Crystal	Symmetry	Functional	Bulk modulus B0 [GPa]	measured
rock-salt SrTe	Fm-3m	r2SCAN meta-GGA	35	bulk modulus 40 GPa (powder, high-pressure X-ray diffraction)
hexagonal Sc2In	P63/mmc	r2SCAN meta-GGA	71	-
LuMn4Si2	P42/mnm	r2SCAN meta-GGA	78	-
Ni4Pd13Sn3	P4/mmm	DFT (PBEsol)	189	-
hexagonal Ti17W16B32C17	P-6m2	r2SCAN meta-GGA	311	-
PbFCl-type PrOCl	P4/nmm	r2SCAN+rVV10	87	-
orthorhombic YCuTeS	Pnma	r2SCAN+rVV10	63	-
tetragonal SrVN2	P4/nmm	r2SCAN meta-GGA	130	-
perovskite CaCoH3	-	r2SCAN meta-GGA	91	-
rhombohedral W2MoN6	R32	r2SCAN meta-GGA	367	-
trigonal As3F	P-3	r2SCAN+rVV10	20	-
monoclinic RbTl2Fe3O6	P21	r2SCAN+rVV10	35	-
cubic MgMn3O4	P-43m	r2SCAN meta-GGA	121	-
Co2VO5	C2/c	r2SCAN+U	112	-
orthorhombic SrLa3Ni2N4	Amm2	DFT (PBEsol)	110	-
orthorhombic Ti2NbCr3Ge3	Amm2	r2SCAN meta-GGA	137	-